DFT results

DFT (PBE) gives orthorhombic Nd4N2S3 (space group Pnnm, #58) a cell volume per atom of 22.7 A^3/atom. DFT (PBEsol) gives tetragonal Ba2(BF4)F3 (space group I-4m2, #119) a cell volume per atom of 16.3 A^3/atom. r2SCAN+D4 gives GaGeBr5 (space group P-1) a cell volume per atom of 32.3 A^3/atom. r2SCAN+U gives rhombohedral Fe2(SO4)3 (space group R-3, #148) a cell volume per atom of 12.9 A^3/atom. As measured, it has a volume of 12.75 Å³/atom (diffraction).